| formula | space group | theory | result | lab value |
|---|---|---|---|---|
| IrTa5B2 | I4/mcm, #140 | DFT (PBE) | crystal density 15.83 g/cm³; energy above the convex hull of competing phases 131 meV per atom; cohesion energy 8.09 eV/atom; electronic DOS g(EF) 0.57 per eV per atom | - |
| TiCaN2 | I-42d, #122 | HSEsol | atomic volume 14 Å³/atom | TiCaN2 (Pmmn): volume 13.41 Å³/atom (293 K, diffraction) |